DFT results

Formula	Symmetry	System	expt.	Theory	Atomic volume [Å³ per atom]
monoclinic ZnTeSe4	P2/c, monoclinic	-	-	PET-OMAD-S (machine-learned potential)	26.7
monoclinic In4SiS4	Cc, monoclinic	-1% [010] uniaxial strain	-	PBEsol	24.3
ZrRh2Cu	I4/mmm	-	-	MS0	14.9
monoclinic ScOBr	C2/m, monoclinic	-	ScOBr (Pmmn): volume 20.36 Å³/atom (293 K, diffraction)	rVV10	20.0
tetragonal zircon BiVO4	I41/amd, tetragonal	+2.25% [001] uniaxial strain	unstrained BiVO4 (I41/amd): volume 14.63 Å³/atom (diffraction)	PET-OMAD-S+D3(BJ) (machine-learned potential)	14.1
Mn2Fe3Al4	P-3m1	-	-	MACE-MPA-0 (machine-learned potential)	12.3
rhombohedral Ta5Cr2	R-3m, rhombohedral	-0.75% isotropic strain within the (0001) plane	-	PET-OMAD-S (machine-learned potential)	15.7
trigonal Mg3Cd2ZnSe6	P3m1, trigonal	-	-	MACE-MPA-0+D3(BJ) (machine-learned potential)	26.5